Simulation summary

With vdW-DF-cx, we obtain for a (110)-oriented NbPt<sub>2</sub> surface (#139) (7.2 Å film) a work function Φ of 4.6 eV. With r²SCAN, we obtain for Ag substituting for Ru in Ru2Al3 (I4/mmm) (1 in 10) an energy of substitution of 1.8 eV. Calculations on the neutral V<sub>Cu</sub> defect in Ba<sub>2</sub>Cu<sub>2</sub>Mg (#127) (40-atom cell, from the pure elements) with r2SCAN+SOC (remark: doubtful: it includes the strain energy of another functional's geometry) yield a formation energy E<sub>f</sub> of -0.3 eV. Calculations on a (101)-oriented Fe<sub>2</sub>RuZr<sub>3</sub> surface (#123) (6.0 Å film) with HSE06 yield a calculated energy band gap of 0.0 eV. Calculations on the Ir<sub>Hf</sub> defect in GeHf<sub>2</sub> (#140) (1 in 16) with r²SCAN yield an electronic density of states near the Fermi level (within about 0.4 eV) of 0.469 states/eV per atom. Calculations on a (110) surface slab of Al<sub>2</sub>CrMn (about 10 Å thick, with Ga for the outermost Al) with PBEsol (remark: doubtful) yield a magnetic moment per atom of 0.0 μ_B/atom. With HSE06, we obtain for AlFe<sub>2</sub>Pd<sub>8</sub> (#12) a calculated energy band gap of 0.0 eV. With r2SCAN+rVV10, we obtain for the Ga<sub>Si</sub> defect in Ca<sub>3</sub>Pt<sub>4</sub>Si<sub>2</sub> (#12) (1 in 6) an electronic density of states near the Fermi level (within about 0.4 eV) of 0.451 states/eV per atom. With PBEsol, we obtain for the neutral V<sub>Mn</sub> defect (site 4 of 5) in Mn<sub>3</sub>Ti (#156) (36-atom cell) an electronic density of states near the Fermi level (within about 0.4 eV) of 1.288 states/eV per atom, a spin polarization around the Fermi energy of 1.99 %, a total spin magnetic moment of the cell of 9.202 Bohr magnetons and a largest local spin magnetic moment μ<sub>spin</sub> of 2.813 Bohr magnetons. With PBEsol, we obtain for the neutral V<sub>Si</sub> defect (4-fold site) in Ir<sub>2</sub>NpSi<sub>2</sub> (#67) (30-atom cell) (remark: not the ground state) a mean radial shift ⟨Δr⟩ of the defect's first neighbours (negative if inward) of -0.577 Å and a largest displacement magnitude among host-lattice atoms of 0.585 Å. With LDA, we obtain for a (010)-oriented CuScSrTe<sub>3</sub> surface (#11) (6.3 Å film) (remark: doubtful: it includes the strain energy of another functional's geometry) a surface formation energy of 0.7 J/m^2. With HSE06, we obtain for the (001) surface of LaTiO3 (C2/m) (17.5 Å film) (remark: doubtful: it includes the strain energy of another functional's geometry) a surface formation energy of 1.5 J/m^2. With revPBE0, we obtain for the As<sub>Bi</sub> defect in rhombohedral Ba<sub>2</sub>BiO<sub>6</sub>Ta (1 in 7) (remark: doubtful: the cell isn't fully relaxed) a calculated widest band gap in the vicinity of the Fermi level of 4.789 eV and a calculated E<sub>gap</sub> (HOMO-LUMO) of 4.789 eV. As measured, Ba2BiO6Ta (R-3) has a band gap of 3.2 eV (film, 40 nm, optical absorption). Calculations on a (110)-oriented C<sub>2</sub>Ta<sub>2</sub>Ti surface (#15) (8.8 Å film) with PBEsol yield a calculated energy band gap of 0.0 eV. With PBEsol, we obtain for the Ca<sub>Ga</sub> defect in Ga<sub>2</sub>S<sub>2</sub>Te (#109) (6.25% Ca) (remark: doubtful: the moment doesn't fit the electron count, so bands are partly filled on this k-mesh) a total spin magnetic moment of the cell of 0.750 Bohr magnetons and a largest local spin magnetic moment μ<sub>spin</sub> of 0.180 Bohr magnetons. With HSE06, we obtain for a (100)-oriented Ag<sub>2</sub>KO<sub>4</sub>V surface (#121) (11.6 Å film) a surface formation energy of 0.3 J/m^2.